Calculated properties

Ti2VSi2 in P4/mbm, No. 127; r²SCAN; volume per atom: 14.5 Å3/atom
Ba2MnCrP4O14 in P1, No. 1; HSE06; formation energy: -2.68 eV per atom
BaAuBiSe3 in P2_1/m, No. 11, (010) facet, d_slab = 4.2 Å; WC (remark: doubtful: the cells may differ in a second way, such as a distortion that only some of them made, so their differences needn't come from the stated change); CBM depth below vacuum: 3.06 eV
Ta3Nb4Mn in P4/mmm, (110) surface, 9.1 Å film; PBEsol; DOS near EF (about ±0.2 eV): 1.142 states/eV per atom
Ga5As2Sb3 in Cm, No. 8, neutral Ga-site vacancy (site 3 of 5), 30-atom supercell, referenced to the pure elements; vdW-DF3-opt1 (remark: doubtful: it includes the strain energy of another functional's geometry); ΔEf: 2.31 eV
Nb2TiSe6 in C2/m, No. 12, 2D slab, 2-layer; HSE06+D3(BJ); DOS near EF (about ±0.2 eV): 0.459 states/eV per atom
wurtzite AlP in P63mc, (11-20) surface, 7.7 Å film; PET-OMAD-S+D3(BJ) (machine-learned potential); surface energy per unit area: 1.21 J/m²
TiNb in P4/mmm, (110) surface, 12.1 Å film; vdW-DF-cx; computed VBM–CBM gap: 0.00 eV
Ca2MnBr6 in P-31m, No. 162, neutral Br-site vacancy, supercell of 27 atoms; PBEsol+DMFT; maximum long-time d-shell magnetic moment in the paramagnetic phase: 4.880 Bohr magnetons; largest equal-time local magnetic moment of any d shell: 4.892 Bohr magnetons
TiSnTaS6 in Cm, No. 8, neutral native S interstitial, 27-atom supercell, referenced to the pure elements; rVV10; ΔEf: 1.42 eV
Ca6Si2SO in C2/m, No. 12; HSE06 (remark: doubtful: it includes the strain energy of another functional's geometry); formation energy: -1.24 eV per atom
CaRh3O4 in Pm-3n, No. 223, B on the O site, 1 of 16 replaced; r²SCAN; cell parameter a: 5.704 Å; mean dopant–neighbour distance over the 3 closest atoms: 1.909 Å; ΔV_atom/V_atom: 1.141 %
Sc2FeIn in P4/mmm, No. 123, (110) facet, d_slab = 9.0 Å; TASK (remark: doubtful); DOS near EF (about ±0.2 eV): 0.805 states/eV per atom
WMoS4 in R3m, No. 160; PBE0; computed largest energy gap near the Fermi level: 1.875 eV; computed energy gap between occupied and unoccupied states: 1.875 eV; vs expt.: WMoS4 (alloy, P63/mmc): band gap 1.4 eV (photoluminescence at ambient conditions)
Li4LaSb3O8 in I4mm, No. 107; HSE06; volume per atom: 13.8 Å3/atom
Ba2CuZnO4 in P4/mmm, No. 123; PBEsol+DMFT; maximum long-time d-shell magnetic moment in the paramagnetic phase: 0.550 Bohr magnetons; largest equal-time local magnetic moment of any d shell: 0.871 Bohr magnetons